compound  space group  system  method  remark  result  observed
AlGaInP3  P3m1, #156  -  rSCAN  -  average volume per atom 22 Å³ per atom  -
ordered Sn0.5Ge0.5O2  P21/c, #14  under biaxial strain of +0.8% in the (001) plane  PBE+D3(BJ)  -  theoretical bandgap 0.8 eV  -
GaAl2Sb3  I-4m2  -  PBE0  -  theoretical smallest direct gap 1.904 eV  -
YScN2  P3m1  -  GGA-PBEsol  -  average volume per atom 13 Å³ per atom  -
LiMg14Hf  Amm2  -  revPBE  doubtful: it includes the strain energy of another functional's geometry  formation energy from the elements 0.1 eV atom⁻¹  -
ordered Sn0.25Ge0.25Si0.5O2  Pm, #6  -  r²SCAN+D3(BJ)-ATM  -  directionally averaged hole effective mass (harmonic mean) 1.383 m_e  -
Al4Ba  I4/mmm, #139  -  DFT-LDA  without LO-TO splitting  highest optical phonon frequency at Γ 345 cm-1  -
Ag3O4P  C2/c, #15  -  PET-OMat-S (machine-learned potential)  -  average volume per atom 14 Å³ per atom  Ag3O4P (P-43n): volume 13.68 Å³/atom (diffraction)
CFe4Hf2Sn  P4/mmm, #123  lattice parameters set to Ti2Fe4SnC values  GGA-PBE  -  theoretical bandgap 0.0 eV  -
AlIn2P2Sb  I-4m2, #119  under biaxial strain of -0.75% in the (001) plane  r²SCAN  -  average volume per atom 26 Å³ per atom  -
Pb2Si3  C2/m  -  r²SCAN  -  crystallographic density D_x 6.134 g/cm³; mean nearest-neighbour distance 2.485 angstrom; a 21.74 angstrom; cell length b 4.247 angstrom; c-axis lattice parameter 6.075 angstrom; conventional unit-cell parameter β 105.7 deg  -
InTe  Fm-3m  -3% uniaxial strain along [001]  PBE+D3(BJ)  -  electronic density of states near the Fermi level (within about 0.2 eV) 0.466 states/eV per atom; mean Fermi velocity ⟨v_F⟩ 9.555 10⁵ m/s; stress along the uniaxial loading direction (positive for tension) -3.092 GPa  -
Sr3In3Si2TaO14  P321  -  GGA-PBE  -  theoretical smallest direct gap 3.083 eV  -
ordered Ga0.5In0.5As0.5Sb0.5  R3m, #160  -  PET-MAD-S 1.6 (machine-learned potential)  -  formation energy from the elements -0.3 eV atom⁻¹  -
Rb3SbSe4  I-42m, #121  -  PET-OMat-S (machine-learned potential)  -  VRH shear modulus G 2.00 GPa; polycrystalline Young's modulus (Hill) 5.68 GPa; stiffness matrix element C11 16.02 GPa; stiffness matrix element C12 9.56 GPa; stiffness matrix element C13 10.81 GPa; stiffness matrix element C33 13.08 GPa  -
ordered GaP0.5Sb0.5  R3m, #160  -  PET-OMAD-S (machine-learned potential)  -  softest optical mode frequency at q = 0 (negative if unstable) 56.50 cm-1  -
MoN4TaW2  Amm2, #38  -  BLYP  doubtful: it includes the strain energy of another functional's geometry  formation energy from the elements -0.5 eV atom⁻¹  -
Ta2WMo2  C2/m  -  GGA-PBEsol  -  shortest Mo nearest-neighbour distance 2.728 angstrom; longest Mo–X distance (X = first-shell neighbor) 2.784 angstrom  -
Ba2O6RuTi  Amm2, #38  under biaxial strain of +1.5% in the (001) plane  GGA-PBE  -  average volume per atom 13 Å³ per atom  -
CaCdCl4  C2/m  -  PBEsol+D3  -  VRH shear modulus G 12.88 GPa; polycrystalline Young's modulus (Hill) 33.94 GPa  -
YVB4  Pbam  -  GGA-PBE  -  maximum local spin moment 0.000 μ_B  -
O7Si2Y2  Fd-3m, #227  pressure: 6 GPa  CHGNet 0.3.0 (machine-learned potential)  -  average volume per atom 10 Å³ per atom  O7Si2Y2 (C2/m) at ambient pressure: volume 12.91 Å³/atom (100 K, diffraction)
WMo3O12  Pm  -  rVV10  -  electron effective mass 0.96 m_e  -
Na  I4/mmm, #139  -  WC  -  electronic density of states near the Fermi level (within about 0.2 eV) 0.458 states/eV per atom; mean Fermi velocity ⟨v_F⟩ 10.68 10⁵ m/s; VRH shear modulus G 4.15 GPa; polycrystalline Young's modulus (Hill) 10.85 GPa; stiffness matrix element C11 11.74 GPa; stiffness matrix element C12 8.85 GPa  Na (Im-3m): shear modulus 1.7 GPa (295 K, acoustic); Na (bcc, Im-3m): Young's modulus 6.8 GPa (298 K)